Compound  Space group  System  Method  Remark  Result  observed
SrLaAlO4  I4mm  at 600 K  r2SCAN  -  heat-carrier mean free path (median) 18 nm; median group speed of heat-conducting phonon modes 3.6 km/s; median lifetime of the phonons responsible for heat conduction 4.6 ps  -
La4N2TeSe2  C2/m  -  r2SCAN+rVV10  without LO-TO splitting  highest optical phonon frequency at Γ 554 cm-1  -
tetragonal Cd₂MgSe₄Zn  I-4  -  r2SCAN  signs depend on the cell's orientation  d14 coefficient for second-harmonic generation -18.2 pm/V; d31 coefficient for second-harmonic generation -0.86 pm/V  -
Sc4OsCl4  C2/c  at 600 K  r2SCAN  -  lattice thermal conductivity along the a axis within a single 100 nm grain 0.87 W/m-K; lattice contribution to the thermal conductivity along b within one grain of size 100 nm 0.88 W/m-K; lattice thermal conductivity along the c axis within a single 100 nm grain 2.1 W/m-K  -
hexagonal Au₂Ga₂In  P6₃/mmc  -  r2SCAN  -  mean phonon frequency ⟨ω⟩ for Au atoms 87 cm-1; mean phonon frequency ⟨ω⟩ for In atoms 106 cm-1; mean phonon frequency ⟨ω⟩ for Ga atoms 136 cm-1  -
orthorhombic Ba₄CoNbO₈  Cmmm  evaluated at temperature T = 600 K  r2SCAN+U  -  lattice thermal conductivity along the a axis within a single 100 nm grain 2.0 W/m-K; lattice contribution to the thermal conductivity along b within one grain of size 100 nm 1.5 W/m-K; lattice thermal conductivity along the c axis within a single 100 nm grain 1.9 W/m-K  -
half-Heusler BiNiSc  -  -  r2SCAN  -  peak electromechanical coupling k² of the shear thickness mode 0.1 %; max. e31,f (clamped film) 0.14 C m⁻²; maximum energy harvesting figure of merit 0.1 GPa  -
hexagonal Li₂O₂  P6₃/mmc  -  r2SCAN  -  volume per atom 8 Å³/atom  volume = 8.47 Å³/atom (diffraction)
orthorhombic GaN₂Zr₄  Cmcm  Ga 2p, reference: gallium, in space group 64  r2SCAN  -  BE relative to E_F 1115.76 eV; core-level binding energy shift -0.64 eV; initial-state core-level shift -0.44 eV; core-level shift due to final-state effects -0.20 eV  -
monoclinic AlIn₃N₄  Cm  -  r2SCAN  -  specific heat capacity at room temperature 0.349 J/(g K)  -
monoclinic Rb₃NpO₄(OH)₂·3H₂O  C2/c  -  r2SCAN  -  static dielectric constant ε_0 7  -
triclinic BaF₈MgZn₂  P-1  positive charge carriers (holes)  HSE06+SOC  -  S at carrier concentration 1e+18 cm⁻³ and T = 600 K 814 μV K⁻¹; S at carrier concentration 1e+19 cm⁻³ and T = 600 K 615 μV K⁻¹; S at carrier concentration 1e+20 cm⁻³ and T = 600 K 418 μV K⁻¹; S at carrier concentration 1e+21 cm⁻³ and T = 600 K 224 μV K⁻¹  -
tetragonal BiIn₂S₄  P4/nnc  evaluated at temperature T = 600 K  r2SCAN+rVV10  -  phonon frequency below which 50% of the heat is carried for a grain size of 100 nm 42 cm-1; phonon frequency below which 90% of the heat is carried for a grain size of 100 nm 110 cm-1  -
rhombohedral Br₆CaRb₄  R-3c  -  r2SCAN+rVV10  -  % change in a per 1% change in cell volume 0.37; percent expansion of the c axis for 1% volume expansion 0.27  -
orthorhombic Al₂Ca₃P₄  Pnnm  -  r2SCAN  without LO-TO splitting  highest optical phonon frequency at Γ 447 cm-1  -
rhombohedral Ga₂MgSe₄  R-3m  evaluated at temperature T = 600 K  r2SCAN+rVV10  -  frequency below which phonons contribute 50% of κ_L 54 cm-1; frequency below which phonons contribute 90% of κ_L 100 cm-1  -
cubic AlLaO₃  Pm-3m  n-type carriers  HSE06+SOC  -  S at carrier concentration 1e+18 cm⁻³ and T = 600 K -544 μV K⁻¹; S at carrier concentration 1e+19 cm⁻³ and T = 600 K -347 μV K⁻¹; S at carrier concentration 1e+20 cm⁻³ and T = 600 K -164 μV K⁻¹; S at carrier concentration 1e+21 cm⁻³ and T = 600 K -46 μV K⁻¹  -
rhombohedral O₅Sc₂Zn₂  R3m  -  r2SCAN  -  maximum Pockels coefficient r_max 1.32 pm/V; maximum electro-optic figure of merit n³r 11.2 pm/V; max. EO figure of merit n³r/ε_r (ε_r parallel to the field) 0.71 pm/V  -
triclinic Ag₂BaGeSSe₃  P1  -  r2SCAN+rVV10 and r2SCAN  signs depend on the cell's orientation  piezoelectric tensor component e31 0.07 C m⁻²; piezoelectric tensor component e32 -0.12 C m⁻²; piezoelectric tensor component e33 -0.08 C m⁻²; piezoelectric tensor component e34 0.00 C m⁻²; piezoelectric tensor component e35 0.05 C m⁻²; piezoelectric tensor component e36 0.02 C m⁻²  -
Y7ScO12  C2/c  -  r2SCAN  -  lattice vibrational free energy at 50 K 61 meV per atom; lattice vibrational free energy at 100 K 59 meV per atom; lattice vibrational free energy at 200 K 51 meV per atom; lattice vibrational free energy at 298 K 35 meV per atom; lattice vibrational free energy at 600 K -52 meV per atom; lattice vibrational free energy at 1000 K -223 meV per atom  -
orthorhombic B₂Li₂Na₂O₅  Cmcm  evaluated at temperature T = 300 K  r2SCAN  -  frequency below which phonons contribute 50% of κ_L 124 cm-1; frequency below which phonons contribute 90% of κ_L 291 cm-1  -
orthorhombic CuF₄Sr  Cmc2₁  -  HSE06  -  high-frequency dielectric constant 2.29; optical refractive index 1.51; linear birefringence 0.057; electronic zero-frequency reflectivity R(0) 0.042; electronic polarizability 5.88 Å³ per formula unit  -
Tb2SnS5  Pbam  electrons  r2SCAN+SOC  The undoped crystal's own electrons and holes change the coefficient by 10 μV/K or more up to 10¹⁸ per cm³ at 600 K and up to 10¹⁹ at 900 K, and the second set's often at heavier doping and lower temperature too. Those values hang on the gap, and on giving electrons and holes the same relaxation time. r2SCAN usually makes a gap too narrow. In the DFT code and without spin-orbit coupling, HSE06 gives these bands a gap of 0.93 eV  (S²σ/τ)_max at room temperature 3.1 ×10¹⁰ W/(m K² s); (S²σ/τ)_max at T = 600 K 11 ×10¹⁰ W/(m K² s); (S²σ/τ)_max at T = 900 K 21 ×10¹⁰ W/(m K² s)  -
orthorhombic Ba₂GaInSe₅  Cmc2₁  -  r2SCAN+rVV10  -  mean on-site interatomic force constant (IFC) for Ba 74 N/m; mean on-site interatomic force constant (IFC) for In 99 N/m; mean on-site interatomic force constant (IFC) for Ga 140 N/m; mean on-site interatomic force constant (IFC) for Se 92 N/m  -